compound & space group & system & expt. & method & remark & result \\
\hline
trigonal Al3Ge2NiY3 & P31m, #157 & - & - & HISS+SOC & - & density of states within about 0.4 eV of the Fermi energy 0.361 states/eV per atom \\
Br6NaRb2Rh & - & film, in (10-10) orientation,, about 13 Å thick (on the ordered crystal's own axes) & - & PBEsol & - & E_vac − E_CBM 3.6 eV \\
tetragonal Ir5PZr & P4/mmm, #123 & Hf-for-Zr substitution (Hf_Zr), 1 in 4 & - & r2SCAN & - & substitutional energy -0.2 eV \\
tetragonal ClOPu(100) surface & P4/nmm, #129 & 9.8 Å film & - & r2SCAN & - & maximum atom-resolved spin moment 5.053 μ_B \\
orthorhombic CsNbSe2Te2Tl2 & Fmm2, #42 & - & - & LDA & doubtful: it includes the strain energy of another functional's geometry & mixing energy relative to CsTl2NbTe4 and CsTl2NbSe4 in the I-42m structure -19.42 meV/atom \\
RuCrP2 & Pmc21 & (110) surface, 8.1 Å film & - & r2SCAN & - & surface energy σ 0.9 J m-2 \\
BiGdPd & - & film, in (110) orientation,, about 12 Å thick & - & r2SCAN & - & calculated E_gap 0.0 eV \\
monoclinic Ga5Rh2(001) surface & C2/c, #15 & 3.6 Å film & - & HSE06 & doubtful: it includes the strain energy of another functional's geometry & surface energy σ 1.3 J m-2 \\
rhombohedral ordered PbS0.125Se0.375Te0.5 & R-3m, #166 & Cl-for-Se substitution (Cl_Se), 1 in 6 & - & r²SCAN+SOC & doubtful: it includes the strain energy of another functional's geometry & substitutional energy -0.6 eV \\
triclinic Pb3S4Sn & P-1, #2 & neutral antisite S on the Sn sublattice (S_Sn), 32-atom cell & - & HSE06 & - & average displacement of first-nearest-neighbor atoms away from the defect site 0.313 Å; largest atomic shift in the host crystal 0.759 Å \\
TiTaMnIr & - & (110) film, about 9 Å thick, with Pt for the outermost Ir & - & LDA & - & vacuum work function 4.7 eV \\
orthorhombic TeZn(100) surface & Pmmn, #59 & 8.6 Å film & bulk TeZn (F-43m): band gap 2.26 eV & BEEF-vdW & - & calculated minimum direct band gap 1.756 eV \\
trigonal AlBaGa & P3m1, #156 & neutral Al vacancy (V_Al), 54-atom cell, from the pure elements & - & r²SCAN+SOC & doubtful: it includes the strain energy of another functional's geometry & energy of formation 1.4 eV \\
tetragonal ordered Ba0.25Sr0.75RhCoSn2 & I4mm, #107 & - & - & HSE06 & - & calculated E_gap 0.0 eV \\
monoclinic CaHg3Mg2O6 & C2/m, #12 & - & - & HSE06 & - & volume 15 A^3/atom \\
Cu2ZnTiS4 & Pmn21 & - & - & rVV10 & doubtful: it includes the strain energy of another functional's geometry & formation energy -0.9 eV/atom \\